{"compound": "kesterite Cu₂ZnSnSe₄", "space_group": "I-4, tetragonal", "method": "r2SCAN meta-GGA", "net moment [μB/atom]": 0.00}
{"compound": "Mg₄ZnO₅", "space_group": "I4/m, tetragonal", "method": "r2SCAN meta-GGA", "remark": "or more", "electrons' least distance to the next band, among the states near their edge [eV]": 5.00, "electrons' distance to the next band at their edge [eV]": 5.00}
{"compound": "scheelite ZrGeO₄", "method": "a search for hops corrected in HSE06 (with a learned potential, which alone relaxed some or all structures)", "migration barrier for interstitial Cu along the easiest path, by HSE06 [eV]": 0.768}
{"compound": "MnGa₄(411)", "space_group": "Im-3m, cubic", "method": "r2SCAN meta-GGA", "surface energy [J/m2]": 1.24}
{"compound": "Sr₆SnO₈(100)", "space_group": "Fm-3m, cubic", "method": "r2SCAN meta-GGA", "surface energy [J/m2]": 0.61}
{"compound": "TaNi5", "space_group": "Cmmm", "method": "r2SCAN meta-GGA", "bulk modulus [GPa]": 234}
{"compound": "Nb3Te", "space_group": "Pm-3n", "system": "(110) surface", "method": "DFT-LDA", "work function [eV]": 4.20}
{"compound": "C15 HfNi2", "space_group": "Fd-3m", "system": "face: (1 1 1)", "method": "r2SCAN meta-GGA", "surface energy of the lowest termination of (111) [J/m²]": 2.29}
{"compound": "BiNbO₄", "space_group": "Pnna, orthorhombic", "experiment": "band gap = 3.08 eV (powder, diffuse reflectance)", "method": "HSE06 hybrid DFT", "calculated band gap [eV]": 4.43}
{"compound": "V2GaC", "space_group": "P63/mmc", "system": "(0001) surface", "method": "RPA, on RPBE's structures", "adsorption energy of CO in the RPA [eV]": -1.96}
{"compound": "Mg₂Zn₃SeS₄(010)", "space_group": "Cm, monoclinic", "method": "r2SCAN meta-GGA", "surface energy [J/m2]": 0.56}
{"compound": "PdAg₆", "space_group": "R-3m, rhombohedral", "method": "r2SCAN meta-GGA", "volume [Å³/atom]": 17.0}
{"compound": "Ti₄NiBi₂", "space_group": "I4/mcm, tetragonal", "method": "r2SCAN meta-GGA", "density [g/cm³]": 8.15, "energy above competing phases [meV/atom]": -42, "cohesive energy [eV/atom]": 4.32, "states at Fermi level [per eV per atom]": 0.55}
{"compound": "Ti₂Si(312)", "space_group": "I4/mcm, tetragonal", "method": "DFT-LDA", "work function [eV]": 4.15}
{"compound": "LuAgGa2", "space_group": "Cmcm", "method": "r2SCAN meta-GGA", "net moment [μB/atom]": 0.00}
{"compound": "PbSn₇(331)", "space_group": "P-43m, cubic", "method": "r2SCAN meta-GGA", "surface energy [J/m2]": 0.65}
{"compound": "KPd₂P₄", "space_group": "I4/mmm, tetragonal", "method": "r2SCAN meta-GGA", "mean surface energy of the equilibrium shape [J/m²]": 0.49, "share of the equilibrium shape on its main form of face [%]": 53, "flatness of the equilibrium shape": 1.023, "elongation of the equilibrium shape": 1, "sphericity of the equilibrium shape": 0.95, "formation energy of a 5 nm particle [eV per atom]": -0.405}
{"compound": "PdPt₂Bi₂", "space_group": "R-3m, rhombohedral", "method": "r2SCAN meta-GGA", "density [g/cm³]": 14.21, "energy above competing phases [meV/atom]": 14, "cohesive energy [eV/atom]": 4.24, "states at Fermi level [per eV per atom]": 0.38}
{"compound": "NiS₂O₆F₂", "space_group": "P-3, trigonal", "method": "r2SCAN+U+rVV10", "bulk modulus [GPa]": 26}
{"compound": "MnFeSi", "space_group": "Pnma", "method": "r2SCAN meta-GGA", "density [g/cm³]": 6.28, "energy above competing phases [meV/atom]": -24, "cohesive energy [eV/atom]": 4.54, "states at Fermi level [per eV per atom]": 0.29}
{"compound": "ScIn", "space_group": "P4/mmm, tetragonal", "method": "r2SCAN meta-GGA", "shear modulus [GPa]": 40, "Young's modulus [GPa]": 100}
{"compound": "Be2PbSiP4", "space_group": "I-4", "system": "(103) surface", "method": "r2SCAN meta-GGA", "surface energy [J/m2]": 0.87}
{"compound": "Hf₂ZrSnN", "space_group": "Cmcm, orthorhombic", "system": "Heᵢ", "method": "r2SCAN meta-GGA", "remark": "in a cell of 20 atoms", "binding energy of one added He atom [eV]": -3.03, "volume that one added He atom takes up [Å³]": 6.4}
{"compound": "Zn₂AsI", "space_group": "I-42d, tetragonal", "method": "HSE06 hybrid DFT", "calculated least direct gap [eV]": 2.14, "calculated band gap with spin-orbit coupling [eV]": 1.94, "density [g/cm³]": 4.94, "energy above competing phases [meV/atom]": -3}
{"compound": "Mg3ZnS4", "space_group": "P-43m", "system": "(110) surface", "method": "DD-RSH-CAM, as a correction to r2SCAN", "remark": "from the mean of two faces 0.3 eV apart", "ionisation energy by DD-RSH-CAM [eV]": 7.76, "electron affinity by DD-RSH-CAM [eV]": 2.65}
{"compound": "NbW₅", "space_group": "Cmmm, orthorhombic", "system": "dilute Cu solute", "method": "r2SCAN meta-GGA", "heat of solution of Cu [eV]": 1.81, "heat of solution of Cu at saturation [eV]": 1.81, "change of volume by one atom of Cu [Å³]": -4.8, "excess of the heat at saturation over that from the element [eV]": 0.00}
{"compound": "V5Sb4", "space_group": "I4/m", "system": "(110) surface", "method": "r2SCAN meta-GGA", "work function [eV]": 4.57}
{"compound": "ThMoSi₂", "space_group": "Pnma, orthorhombic", "method": "r2SCAN+rVV10", "calculated band gap [eV]": 0.00}
{"compound": "Fe₆CoSi(11-20)", "space_group": "R-3m, rhombohedral", "method": "r2SCAN meta-GGA", "surface energy [J/m2]": 2.43}
{"compound": "Zr₃TlC₂(10-12)", "space_group": "P6₃/mmc, hexagonal", "method": "r2SCAN meta-GGA", "work function [eV]": 3.25}
{"compound": "Fe₇Pt", "space_group": "Im-3m, cubic", "method": "r2SCAN meta-GGA", "net moment [μB/atom]": 2.47}
{"compound": "scheelite-type BaMoO₄", "space_group": "I4₁/a, tetragonal", "method": "r2SCAN+rVV10", "shear modulus [GPa]": 27, "Young's modulus [GPa]": 70}